Q: What does DFT (PBEsol) give for a sheet of TaNbPdS6?
A: The ΔH$_f$ is -0.89 eV atom⁻¹.

Q: What does r2SCAN+D3(BJ) give for a sheet of Sn3SSe5 [P31m] (1 layer)?
A: The ΔH$_f$ is -0.39 eV atom⁻¹.

Q: What does DFT (PBE) give for PtPd$_2$NiSi$_4$ [Pm, No. 6] (remark: doubtful: it includes the strain energy of another functional's geometry)?
A: The ΔH$_f$ is -0.53 eV atom⁻¹.

Task: estimate the DFT-LDA result for PtAl [P4/mmm] (remark: doubtful: it includes the strain energy of another functional's geometry).
Answer: ΔH$_f$ -0.93 eV atom⁻¹
As measured, PtAl (P213) has a formation enthalpy of -199.9 kJ/mol (quoted from the de Boer and Pretorius compilations).

Q: What does PET-OMat-S (machine-learned potential) give for Ga$_2$AlP$_2$Sb [P3m1, No. 156]?
A: The ΔH$_f$ is -0.32 eV atom⁻¹.

Q: What does r2SCAN meta-GGA give for FeNiI$_4$ [P2$_1$/m, No. 11] (remark: doubtful: it includes the strain energy of another functional's geometry)?
A: The ΔH$_f$ is -0.46 eV atom⁻¹.

Task: estimate the SevenNet-0 (machine-learned potential) result for In$_2$AlSb$_2$As [P3m1, No. 156].
Answer: ΔH$_f$ -0.19 eV atom⁻¹

Task: estimate the PW91 result for AlGa$_3$B$_2$P$_6$ [Pm, No. 6] (remark: doubtful: it includes the strain energy of another functional's geometry).
Answer: ΔH$_f$ -0.26 eV atom⁻¹

Task: estimate the r2SCAN+D3(BJ) result for NbW3Se8 [Pm].
Answer: ΔH$_f$ -0.60 eV atom⁻¹

Q: What does vdW-DF-cx give for rutile VO$_2$ [P4$_2$/mnm, No. 136] (remark: doubtful: it includes the strain energy of another functional's geometry)?
A: The ΔH$_f$ is -2.60 eV atom⁻¹.
As measured, VO2 (P42/mnm) has a formation enthalpy of -713 kJ/mol (tetragonal).

Q: What does DFT-LDA give for rock-salt HfN [Fm$\bar{3}$m, No. 225] (remark: doubtful: it includes the strain energy of another functional's geometry)?
A: The ΔH$_f$ is -2.19 eV atom⁻¹.
In the lab, it shows a formation enthalpy of -373.6 kJ/mol (cubic, 298 K).

Q: What does DFT-LDA give for HfO$_2$ [P4$_2$/nmc, No. 137]?
A: The ΔH$_f$ is -3.87 eV atom⁻¹.
Experimentally, HfO2 (phase not stated) has a formation enthalpy of -1113.7 kJ/mol.

Q: What does PBE+D4 give for Ba$_4$TeSe$_3$ [Pm$\bar{3}$m, No. 221]?
A: The ΔH$_f$ is -1.98 eV atom⁻¹.

Q: What does DFT-LDA give for AuAl [Pnma, No. 62] (remark: doubtful: it includes the strain energy of another functional's geometry)?
A: The ΔH$_f$ is -0.46 eV atom⁻¹.
Experimentally, AuAl (phase not stated) has a formation enthalpy of -18.5 kcal/mol (298 K).

Task: estimate the PET-MAD-S 1.6+D3(BJ) (machine-learned potential) result for Ti$_2$Si$_3$C$_5$ [R3m, No. 160].
Answer: ΔH$_f$ -0.25 eV atom⁻¹

Task: estimate the DFT (PBEsol) result for La$_2$Hf$_2$O$_7$ pyrochlore (remark: doubtful: it includes the strain energy of another functional's geometry).
Answer: ΔH$_f$ -3.68 eV atom⁻¹

Q: What does PET-MAD-S 1.6 (machine-learned potential) give for CuPt-ordered InAlP$_2$?
A: The ΔH$_f$ is -0.53 eV atom⁻¹.

Q: What does DFT-LDA give for Si2GeN4 [P21/m] (remark: doubtful: it includes the strain energy of another functional's geometry)?
A: The ΔH$_f$ is -1.22 eV atom⁻¹.

Task: estimate the DFT-LDA result for HfZr$_3$Se$_7$S [C2, No. 5].
Answer: ΔH$_f$ -1.26 eV atom⁻¹

Task: estimate the DFT (PBEsol) result for B1 SrO.
Answer: ΔH$_f$ -2.83 eV atom⁻¹
As measured, it has a formation enthalpy of -592 kJ/mol, or -3.068 eV/atom (NaCl type, 298 K).

Task: estimate the DFT (PBEsol) result for rhombohedral LaGaO$_3$.
Answer: ΔH$_f$ -2.81 eV atom⁻¹

Q: What does r2SCAN+rVV10 give for SnPbSi$_3$Ge$_5$ [P1, No. 1] (remark: doubtful: it includes the strain energy of another functional's geometry)?
A: The ΔH$_f$ is 0.10 eV atom⁻¹.

Task: estimate the DFT (PBEsol) result for BaSrHfTiO$_6$ [F$\bar{4}$3m, No. 216] (remark: doubtful: it includes the strain energy of another functional's geometry).
Answer: ΔH$_f$ -3.29 eV atom⁻¹

Task: estimate the DFT-LDA result for Zr3Cu4Si2 [P-62m] (remark: doubtful: it includes the strain energy of another functional's geometry).
Answer: ΔH$_f$ -0.57 eV atom⁻¹

Task: estimate the DFT (PBE) result for Sn2SiGeO8 [Immm].
Answer: ΔH$_f$ -1.79 eV atom⁻¹

Task: estimate the DFT-LDA result for CsScW$_2$O$_8$ [P$\bar{3}$m1, No. 164] (remark: doubtful: it includes the strain energy of another functional's geometry).
Answer: ΔH$_f$ -2.78 eV atom⁻¹

Q: What does SevenNet-l3i5 (machine-learned potential) give for Hf4CN [Cmmm]?
A: The ΔH$_f$ is -0.94 eV atom⁻¹.

Task: estimate the r2SCAN+rVV10 result for GeSb$_2$SeTe$_3$ [R3m, No. 160] (remark: doubtful: it includes the strain energy of another functional's geometry).
Answer: ΔH$_f$ -0.11 eV atom⁻¹

Task: estimate the r2SCAN+D3(BJ) result for Ga2AlAs3 [P3m1] (remark: doubtful: it includes the strain energy of another functional's geometry).
Answer: ΔH$_f$ -0.49 eV atom⁻¹

Task: estimate the WC result for KO$_3$Br [R3m, No. 160] (remark: doubtful: it includes the strain energy of another functional's geometry).
Answer: ΔH$_f$ -0.63 eV atom⁻¹
Experimentally, it has a formation enthalpy of -86.1 kcal/mol (298 K).

Q: What does r2SCAN+D3(BJ) give for SnPt$_2$S$_6$ [C2/m, No. 12]?
A: The ΔH$_f$ is -0.54 eV atom⁻¹.

Q: What does DFT (PBEsol) give for Cs$_2$PbCdBr$_5$Cl [Pmmm, No. 47]?
A: The ΔH$_f$ is -1.39 eV atom⁻¹.